According to DFT-r2SCAN, CsNi2P2 (I4/mmm) has a volume of 21 Å³ per atom.

According to HSEsol, indium arsenide has an ε$_∞$ of 12.09, a min. optical phonon freq. (Γ point) of 219 cm-1 and a maximum zone-center phonon frequency with LO-TO splitting of 242 cm-1. Experimentally, it has an electronic permittivity of 12.25 (300 K).

According to Boltzmann equation in r2SCAN, Ga$_2$ZnGeN$_4$ (Pmn2$_1$) (temperature: 300, grain: 20) has a directionally averaged lattice thermal conductivity κ$_L$ at 300 K from the r2SCAN phonon BTE of 91.38 W/mK, a lowest directional κ$_L$ at 300 K (r2SCAN, phonon BTE) of 89.28 W/mK, an anisotropy factor κ$_{lat}$(max)/κ$_{lat}$(min) at T = 300 K from the BTE with the r2SCAN meta-GGA of 1.07, a mean fractional phonon linewidth at T = 300 K from r²SCAN Boltzmann transport calculations of 0.44 %, a Wigner coherence term as a fraction of the total lattice thermal conductivity at 300 K (r2SCAN, Boltzmann transport) of 0.25 % and an isotropically averaged lattice contribution to the thermal conductivity for a crystallite size of 20 nm at 300 K (DFT, r2SCAN) of 9.6 W/mK.

At the r2SCAN+U level, delafossite CuRhO2 (R-3m) shows a volume of 12 Å³ per atom. Experiment gives it a volume of 11.71 Å³/atom (diffraction).

According to DFT-r2SCAN, TaTiCNBr$_2$ (Pmm2) has a bulk elastic modulus of 38 GPa.

At the SCAN level, CuGeSi3 (P-3m1) shows a ΔH$_f$ of 0.0 eV atom⁻¹.

At the DFT-r2SCAN level, the (10-10) face of V$_2$HfSr$_3$O$_9$ (P-3m1) shows an E$_{surf}$ of 0.9 J/m^2.

At the DFT-r2SCAN level, TaMoCN (Pmm2) shows a modulus of rigidity of 255 GPa and a Young's modulus of 618 GPa.

At the DFT-r2SCAN level, Fe$_3$MgCaSi$_3$N$_8$ (P-4) shows a volume of 11 Å³ per atom.

According to PBEsol, for the best-conducting or the mean polarisation, RhSm$_2$Ca$_5$ (R-3m) (wavelength: 633, thickness: 10) has a lowest plasmon energy ħω_p (highest-conductivity or averaged polarization) of 9.48 eV.

At the DFT-PBEsol level, Nb$_2$GeSi$_2$As (P4mm) shows a magnetic moment per atom of 0.0 μB per atom.

At the r2SCANh level, WSc$_2$O$_6$ (P321) shows a volume of 12 Å³ per atom.

According to DFT-r2SCAN, Be$_3$Ni$_4$Li (Im-3m) has a ΔH$_f$ of -0.3 eV atom⁻¹.

At the DFT-PBEsol level, Al$_3$ZnLaAs$_4$O (P3m1) shows a density ρ of 4.66 g cm⁻³ and a ΔE vs. competing phases of 56 meV/atom.

According to DFT-r2SCAN, SrNd2B15H2 (P4/mmm) has a plasma energy (minimum over polarisation directions) of 0.08 eV, an intermediate-to-maximum principal plasma frequency ratio of 1, a solar absorptivity of a planar surface of 50 %, a visible light transmission (VLT) at 10 nm film thickness of 86 %, a Q$_{LSP}$ (−ε′/ε″) at 633 nm of 0.00 and a reflectance at 633 nm of 5 %.

According to DFT-HSE06, SnIn$_2$Te$_2$Se$_2$ (P-3m1) has a theoretical E$_g$ (direct) of 1.33 eV.